Al$_6$Ga$_4$P$_5$Sb$_5$ (P1, No. 1) by r²SCAN => lattice constant a 4.119 Å, lattice constant b 7.123 Å, lattice constant c 16.95 Å
InAlBSb3 (Imm2) by r²SCAN => lattice constant a 4.181 Å, lattice constant b 4.200 Å, lattice constant c 18.57 Å, density 5.274 g/cm³, mean distance to the nearest neighbour 2.550 Å, mean distance from In to its 4 nearest neighbours 2.771 Å
quadruple perovskite Cu$_3$Fe$_4$LaO$_{12}$ by r²SCAN (remark: doubtful) => lattice constant a 7.343 Å [experiment: a = 7.429 Å (300 K, diffraction)]
Al$_4$Mo$_9$Nb$_3$ (P-4m2, No. 115) by r²SCAN => lattice constant a 5.013 Å, lattice constant c 9.975 Å
Ni$_2$RhRu (I-4m2, No. 119) by r²SCAN => lattice constant a 3.594 Å, lattice constant c 7.465 Å, density 11.07 g/cm³, mean distance to the nearest neighbour 2.541 Å, shortest distance between two atoms 2.541 Å
NbTaAs$_4$ (P1, No. 1) by r²SCAN => lattice constant a 3.419 Å, lattice constant b 4.986 Å, lattice constant c 7.053 Å, density 8.752 g/cm³, mean distance to the nearest neighbour 2.605 Å, mean distance from As to its 6 nearest neighbours 2.732 Å
InCuPd$_2$ (P4/mmm, No. 123), point defect $\mathrm{Fe_{Cu}}$, 1 in 8 by r²SCAN => lattice constant a 4.065 Å, lattice constant c 3.702 Å, mean distance from the doped site to its 12 nearest neighbours 2.795 Å, change in volume per atom 0.322 %
YCuTe2 (P2/m), Ag substituting for Cu, 25% Ag by HSE06 => lattice constant a 7.041 Å, lattice constant b 4.375 Å, lattice constant c 7.570 Å, mean distance from the doped site to its 4 nearest neighbours 2.771 Å, change in volume per atom 2.865 %
La2MoO6 (P21/c), Nb substituting for Mo, 1 in 4 by r²SCAN => lattice constant a 5.599 Å, lattice constant b 6.280 Å, lattice constant c 9.142 Å, mean distance from the doped site to its 6 nearest neighbours 1.978 Å, change in volume per atom 1.052 %
Ta2WMoP4 (P-6m2) by r²SCAN => lattice constant a 3.272 Å, lattice constant c 13.01 Å
Sb2SSeI2 (Pm) by rVV10 => lattice constant a 6.459 Å, lattice constant b 4.176 Å, lattice constant c 7.598 Å
Ti3Se4 (P63/m), Ag substituting for Ti, 1 in 12 by r²SCAN => lattice constant a 9.949 Å, lattice constant c 3.650 Å, mean distance from the doped site to its 6 nearest neighbours 2.749 Å, change in volume per atom 2.283 %
perovskite cadmium metastannate, point defect $\mathrm{Se_{O}}$ (3-fold site), 4.17% Se by HSE06 => lattice constant a 5.683 Å, lattice constant b 7.931 Å, lattice constant c 5.566 Å, mean distance from the doped site to its 3 nearest neighbours 2.453 Å, change in volume per atom 3.865 %
H-type lanthanum pyrosilicate, point defect $\mathrm{Y_{La}}$ (site 1 of 4), 1 in 8 by HSE06 => lattice constant a 6.798 Å, lattice constant b 6.887 Å, lattice constant c 12.50 Å, mean distance from the doped site to its 9 nearest neighbours 2.616 Å, change in volume per atom -0.701 %
AlGaSc$_2$N$_4$ (P2/m, No. 10), point defect $\mathrm{Pb_{Al}}$, 1 in 4 by r²SCAN => lattice constant a 5.340 Å, lattice constant b 3.106 Å, lattice constant c 5.395 Å, mean distance from the doped site to its 6 nearest neighbours 2.255 Å, change in volume per atom 3.969 %
hexagonal tungsten monocarbide, point defect $\mathrm{S_{C}}$, 1 in 18 by r²SCAN => lattice constant a 2.932 Å, lattice constant c 2.853 Å, mean distance from the doped site to its 6 nearest neighbours 2.305 Å, change in volume per atom 1.989 %
Ga$_7$P$_3$As$_2$Sb$_2$ (Cm, No. 8) by r²SCAN => lattice constant a 6.996 Å, lattice constant b 4.034 Å, lattice constant c 23.25 Å
RuAl6 (Cmcm), Ag substituting for Al (site 3 of 3), 1 in 24 by r²SCAN => lattice constant a 7.548 Å, lattice constant b 6.542 Å, lattice constant c 8.850 Å, mean distance from the doped site to its 11 nearest neighbours 2.844 Å, change in volume per atom 0.745 %
Zn$_4$Ti$_3$Hf (P4/mmm, No. 123) by r²SCAN => lattice constant a 3.160 Å, lattice constant c 12.67 Å
W3MoCr2 (P4/mmm) by r²SCAN => lattice constant a 3.065 Å, lattice constant c 9.192 Å, density 14.45 g/cm³, mean distance to the nearest neighbour 2.642 Å, shortest distance between two atoms 2.630 Å
TaPt2SSe5 (Cm) by r²SCAN+D3(BJ) => lattice constant a 18.37 Å, lattice constant b 3.600 Å, lattice constant c 5.950 Å, density 8.427 g/cm³, mean distance to the nearest neighbour 2.465 Å, β of the conventional cell 91.72 °
In$_2$YKCl$_6$ (R3, No. 146), point defect $\mathrm{Sr_{Y}}$, 1 in 4 by PBEsol => lattice constant a 7.621 Å, lattice constant c 19.12 Å, mean distance from the doped site to its 6 nearest neighbours 2.879 Å, change in volume per atom -0.013 %
BiIO$_4$ (Pca2$_1$, No. 29), point defect $\mathrm{Se_{O}}$ (site 2 of 4), 1 in 16 by r²SCAN+D3(BJ) => lattice constant a 5.797 Å, lattice constant b 11.26 Å, lattice constant c 5.849 Å, mean distance from the doped site to its nearest neighbour 2.514 Å, change in volume per atom 7.165 %
BiAs$_3$S$_6$ (P2$_1$/m, No. 11) by r²SCAN+D3(BJ) => lattice constant a 11.28 Å, lattice constant b 3.681 Å, lattice constant c 11.50 Å